1. MnTiF6 (Fm-3m): TPSS calculated bandgap 1.4 eV
2. strontium aluminum germanide Sr<sub>2</sub>Al<sub>3</sub>Ge (No. 166): HSE12s calculated bandgap 0.0 eV
3. MnAsS<sub>4</sub> (No. 12): r²SCAN calculated bandgap 0.0 eV
4. ruthenium monosilicide (No. 62), fixed PtSi cell: r2SCAN+SOC calculated bandgap 0.0 eV; vs observed: unstrained RuSi (P213): band gap = 0.26 eV (electrical transport)